Experiment gives LiAlO2 (P41212) a volume of 10.43 Å³/atom (345 K, diffraction). tetragonal LiAlO2 (space group I4_1/amd) was studied in PET-OMat-S (machine-learned potential), where its atomic volume equals 8 A^3/atom.